At the r²SCAN level, hexagonal Co3ZnGe2 [P6/mmm] shows an average volume per atom of 13.7 Å3/atom.

According to r²SCAN, BaGeF4 [P4/nmm] has an average volume per atom of 16.0 Å3/atom.

According to r²SCAN, tetragonal BaMnFeAs2 [I-4m2] has an average volume per atom of 22.4 Å3/atom.

According to r2SCAN+rVV10, trigonal Y2SiI2 [P-3m1] has an average volume per atom of 32.4 Å3/atom.

According to r2SCANh, LiCaP7 [Pna21] has an average volume per atom of 24.9 Å3/atom.

At the GGA-PBE level, cubic BaPbV2O6 [Fm-3m] shows an average volume per atom of 12.1 Å3/atom.

As measured, BaBiO3 (C2/m) has a volume of 16.42 Å³/atom (diffraction). At the r²SCAN level, monoclinic BaBiO3 [C2/m] shows an average volume per atom of 16.6 Å3/atom.

According to GGA-PBE, cubic Cu3O4 [Fd-3m] has an average volume per atom of 10.3 Å3/atom.

According to rev-vdW-DF2, ScOCl [P4/nmm] has an average volume per atom of 16.1 Å3/atom.

Experiment gives MnFe2O4 (Fd-3m) a volume of 10.96 Å³/atom (diffraction). At the r2SCAN+U level, tetragonal MnFe2O4 [I-4] shows an average volume per atom of 13.9 Å3/atom.

At the r²SCAN level, YGeB [I41md] shows an average volume per atom of 15.8 Å3/atom.

According to r²SCAN, tetragonal ScTa2C3 [I4/mmm] has an average volume per atom of 11.4 Å3/atom.

At the r²SCAN level, orthorhombic Zr2Al [Fddd] shows an average volume per atom of 21.1 Å3/atom.

At the r2SCAN+rVV10 level, triclinic PdSe4 [P-1] shows an average volume per atom of 25.9 Å3/atom.

In the lab, CuCrS2 (R3m) shows a volume of 16.35 Å³/atom (diffraction). At the r2SCAN+rVV10 level, rhombohedral CuCrS2 [R3m] shows an average volume per atom of 16.1 Å3/atom.

Experiment gives Bi2O3 (P-421c) a volume of 16.91 Å³/atom (diffraction). According to GGA-PBE, orthorhombic Bi2O3 [Pnma] has an average volume per atom of 16.8 Å3/atom.